- BAl6P6Sb (R3m): PET-OMAD-S (machine-learned potential) GH 37.37 GPa, VRH Young's modulus 97.15 GPa, C11 126.7 GPa, C12 58.58 GPa, C13 47.50 GPa, C33 170.8 GPa
- Ca2HfTiO6 (I4/m): HSE06 a 5.488 Å, unit-cell edge length c 7.953 Å, theoretical density 5.581 g/cm³, mean nearest-neighbour (NN) spacing 2.058 Å, smallest first-neighbour distance of titanium 1.939 Å, longest Ti–neighbour distance in the first coordination sphere 1.953 Å
- Xe (xenon) (Fm-3m), started as R-3m: HSE06+D3 (remark: doubtful: two programs disagree under rVV10) mean atomic volume 72 Å^3/atom
- RuO2 (ruthenium oxide) (P42/mnm): GGA-PBEsol mean atomic volume 10 Å^3/atom; vs observed: volume 10.45 Å³/atom (diffraction)
- MgLa2NiIn (P4/mmm), +1.5% shear strain between [110] and [001]: PBEsol+SOC density of states within about 0.2 eV of the Fermi energy 0.838 states/eV per atom, E_strain 0.420 meV atom⁻¹, shear stress 0.331 GPa
- HfZrTiNi4As3P (Pm), +2% biaxial strain in the (001) plane: HSE06 (remark: doubtful: the average over energy may be far from the value at the Fermi level itself, and can even change the other way) density of states within about 0.4 eV of the Fermi energy 0.202 states/eV per atom
- FePtPdCu (I-4m2): GGA-PBEsol density of states within about 0.2 eV of the Fermi energy 0.471 states/eV per atom, mean Fermi velocity ⟨vF⟩ 4.928 10⁵ m/s, spin polarization near the Fermi level -35.94 %, highest spin moment of any atom 3.126 μ_B, uniaxial magnetocrystalline anisotropy constant Ku (positive for easy axis) -0.942 MJ/m³, orbital magnetic moment μL of the most magnetic species 0.081 μ_B
- Lu5Sb3S (P63/mcm): r²SCAN mean atomic volume 24 Å^3/atom
- Al4CN2Se (I-42m): GGA-PBEsol calculated VBM–CBM gap 0.3 eV
- normal spinel magnesium aluminium oxide: HSE06 mean atomic volume 9 Å^3/atom; vs observed: volume 9.42 Å³/atom (diffraction)
- LaNiO2 (P4/mmm): MACE-MPA-0 (machine-learned potential) bulk elastic modulus 106 GPa
- AgGaTe2 (I-42d), -1% uniaxial strain along [110]: GGA-PBEsol (remark: doubtful: the gap is so narrow that the bands may be inverted) harmonic mean of the directional hole effective masses 0.082 m_e
- Sc2PtCu2 (I4/mmm): GGA-PBEsol mean atomic volume 16 Å^3/atom
- MgCdSSe (R3m), +1.5% uniaxial strain along [0001], other dimensions held: GGA-PBEsol E_strain 1.505 meV atom⁻¹, tension-positive uniaxial stress 1.265 GPa
- Hf2Al2C (R-3m): HSE06 min. optical phonon freq. at Γ (imag. as negative) 94.34 cm-1
- VRuPd2 (P4/mmm): PBEsol+DMFT calculated VBM–CBM gap 0.0 eV
- CdPb3Se2Te2 (R3m): r²SCAN mean atomic volume 30 Å^3/atom
- InGaAs2 (P3m1), +2.4% biaxial strain in the (10-10) plane: OFR2 mean atomic volume 26 Å^3/atom
- TeO2 (tellurium(IV) oxide) (C2/c): r2SCAN+D3(BJ) mean atomic volume 15 Å^3/atom; vs observed: TeO2 (P41212): volume 14.70 Å³/atom (diffraction)
- InGaNAs (Pmm2): HSE06 density of states within about 0.4 eV of the Fermi energy 0.077 states/eV per atom
- Cs2SiH6 (Fm-3m), +2% uniaxial strain along [001], other dimensions held: GAM (remark: doubtful) harmonic mean of the directional hole effective masses 1.942 m_e
- Zr6WSb2 (P-62m): optB86b-vdW mean atomic volume 22 Å^3/atom
- Ti2Cu4Ni2B (I4/mmm): MACE-MPA-0 (machine-learned potential) mean atomic volume 12 Å^3/atom
- SnGeSc4Se8 (R3m): HSE06 formation energy per atom -1.4 eV atom⁻¹